CaPb3Se4 (space group Pm-3m)
functional: PBEsol
Hill-averaged shear modulus GH: 29.54 GPa
VRH Young's modulus: 74.90 GPa
maximum phonon frequency at Γ (simulation cell): 148.8 cm⁻¹
mixing enthalpy with respect to Fm-3m CaSe and Fm-3m PbSe: 6.192 meV/atom
Poisson's ratio (Voigt–Reuss–Hill average): 0.268
vL (polycrystal): 3.572 km s⁻¹

ZrPd2 (space group I4/mmm, No. 139)
functional: PET-OMAD-S (machine-learned potential)
E_form: -0.77 eV atom⁻¹

wurtzite ZnS (space group P63mc), +1.6% biaxial strain in the (0001) plane, other dimensions held
functional: HSE03
calculated direct gap Eg,dir: 3.210 eV
experimental value: unstrained ZnS (2H, P63mc): band gap = 3.91 eV (2 K, gap at Gamma)

rock salt silver bromide
functional: PET-OMAD-S (machine-learned potential)
Hill-averaged shear modulus GH: 9.37 GPa
VRH Young's modulus: 26.48 GPa
elastic tensor component C11: 74.31 GPa
elastic tensor component C12: 38.92 GPa
elastic tensor component C44: 5.94 GPa
Poisson's ratio (Voigt–Reuss–Hill average): 0.413
experimental value: shear modulus = 8.7 GPa (treated as isotropic solid), Young's modulus = 24.7 GPa, C11 = 56.3 GPa (bromyrite, single crystal, 299 K), C12 = 32.7 GPa (NaCl type, single crystal, 300 K), C44 = 7.2 GPa (rock-salt, single crystal, 300 K), Poisson's ratio = 0.399 (rock salt, single crystal, 300 K, Hill average of measured single-crystal constants, ultrasonic pulse)

zinc selenide (ZnSe), at 2 GPa
functional: B3PW91
calculated direct gap Eg,dir: 2.687 eV
experimental value: ZnSe (sphalerite, F-43m) at ambient pressure: band gap = 2.58 eV (at Γ)

cristobalite-like boron phosphate, +3% biaxial strain in the (100) plane, other dimensions held
functional: HSE06@PBE
calculated direct gap Eg,dir: 9.287 eV

MgZnO2 (space group P-4m2, No. 115), +1.6% biaxial strain in the (100) plane, other dimensions held
functional: HSE06@PBE
calculated direct gap Eg,dir: 3.582 eV
experimental value: MgZnO2 (alloy, P63mc): band gap = 4.5 eV (film)

HgCd2S3 (space group P3m1), on the lattice of HgZn2S3
functional: LDA
calculated direct gap Eg,dir: 0.503 eV

WC-type molybdenum phosphide, +4.5% biaxial strain in the (10-10) plane, other dimensions held
functional: vdW-DF
electronic DOS in a window of about ±0.2 eV centered on the Fermi energy: 0.493 states/eV per atom
⟨vF⟩: 5.080 10⁵ m/s
Drude plasma energy ħω_p averaged over directions: 4.721 eV
(ρλ)_avg over directions: 12.39 10⁻¹⁶ Ω m²
ΔE vs. the undeformed cell: 85.65 meV/atom
mean biaxial stress (tension positive): 17.90 GPa

CsCl-type PdCa
functional: PBEsol
electronic DOS in a window of about ±0.2 eV centered on the Fermi energy: 0.400 states/eV per atom
Drude plasma energy ħω_p averaged over directions: 4.747 eV
(ρλ)_avg over directions: 16.35 10⁻¹⁶ Ω m²

NaCl-type copper(I) bromide
functional: PBEsol
atomic volume: 18.2 Å³ per atom
experimental value: CuBr (F-43m): volume = 23.03 Å³/atom (diffraction)

GaB2N2P (space group I-4m2, No. 119)
functional: PBEsol
incompressibility: 214 GPa

hexagonal lanthanum oxysulfide (space group P-3m1, No. 164), +3% biaxial strain in the (0001) plane
functional: LDA
calculated bandgap energy: 2.85 eV

sodium oxide (Na2O) (space group Fm-3m, No. 225)
functional: PBEsol
calculated bandgap energy: 1.94 eV

SrZn5 (space group P6/mmm, No. 191), on the lattice of SrAg5
functional: r2SCAN
electronic DOS in a window of about ±0.2 eV centered on the Fermi energy: 0.408 states/eV per atom
Drude plasma energy ħω_p averaged over directions: 5.694 eV
in-plane Drude plasma frequency: 5.341 eV
intraband plasma frequency ωp (E ∥ c): 6.340 eV
(ρλ)_avg over directions: 13.41 10⁻¹⁶ Ω m²
in-plane ρλ product: 14.34 10⁻¹⁶ Ω m²

Al2PSb (space group P3m1, No. 156), -4.5% biaxial strain in the (0001) plane
functional: PBE+D3(BJ)
ΔE vs. the undeformed cell: 48.87 meV/atom
mean biaxial stress (tension positive): -7.562 GPa

β-lead fluoride
functional: PBE
remark: doubtful
orientationally averaged effective hole mass (harmonic average): 5.334 m0

aluminum niobate (AlNbO4) (space group C2/c, No. 15)
functional: PBEsol
E_form: -2.90 eV atom⁻¹

magnesium cyanamide (MgCN2) (space group R-3m, No. 166), +1.2% biaxial strain in the (0001) plane
functional: r2SCAN
calculated bandgap energy: 4.34 eV

InGaN2 (space group R-3m, No. 166)
functional: WC
calculated bandgap energy: 0.49 eV
experimental value: In0.5Ga0.5N (alloy, wurtzite, P63mc): band gap = 1.75 eV (film, 295 K, optical absorption)

KYSe2 (space group R-3m, No. 166)
functional: PBEsol
atomic volume: 28.1 Å³ per atom

platinum (Pt), +3% biaxial strain in the (001) plane
functional: PBEsol
density: 21.25 g/cc
average nearest-neighbor distance: 2.753 Å
minimum first-shell coordination distance d_min of Pt: 2.753 Å
distance from Pt to its farthest first-shell neighbor: 2.854 Å
out-of-plane strain normal to (001): -4.408 %
experimental value: unstrained Pt (cubic, Fm-3m): density = 21.5 g/cm³ (298 K)

Ba2LaIrO6 (space group R-3, No. 148)
functional: PBE
electronic DOS in a window of about ±0.2 eV centered on the Fermi energy: 0.353 states/eV per atom
spin polarisation near the Fermi level: -95.08 %
largest atomic spin magnetic moment: 0.810 μB

HfZr3C4 (space group P4/mmm, No. 123)
functional: BLYP
atomic volume: 13.4 Å³ per atom